First-principles data

HSEsol run on 1T-SnSe2, 2D slab, 4 layers finished: valence band maximum below the vacuum level = 6.43 eV
LDA run on Bi2 Fe1 Se4 (R-3m, #166) finished: density of states within about 0.2 eV of the Fermi energy = 0.728 states/eV per atom, spin polarization near the Fermi level = -91.13 %, highest spin magnetic moment among all atomic sites = 3.265 μB
PBE+D3(BJ) run on Hf2 Se6 Sn1 (P-3m1, #164), N dopant on a Se site (NSe) (site 1 of 3), 1 in 24 finished: length of lattice vector a = 3.741 Å, length of lattice vector c = 18.08 Å, mean dopant–neighbour distance over the 3 closest atoms = 2.067 Å, per-atom volume change ΔV/V0 = -2.106 %
r2SCAN run on Au5 Eu1 (P6/mmm, #191) finished: highest spin magnetic moment among all atomic sites = 6.521 μB; vs measured: ordered moment 7 μB (single crystal, for Eu, 2 K, saturation magnetisation)
PBEsol run on Ge4 S1 Sn1 Te4(11-20) surface (R3m, #160), 6.3 Å film finished: electron affinity (EA) = 4.31 eV
rVV10 run on Nb1 S6 W2 (Cm, #8) finished: density of states within about 0.2 eV of the Fermi energy = 0.344 states/eV per atom
PBE+D3(BJ) run on Nb1 Se4 Y1 (P2/m, #10), 2D slab, 3 layers finished: mean NN distance = 2.625 Å, out-of-plane distance between the outermost atoms = 15.07 Å, mean spacing of neighbouring layers = 5.915 Å
WC run on KLaHfTiO6 (F-43m) finished: E_form = -3.37 eV/atom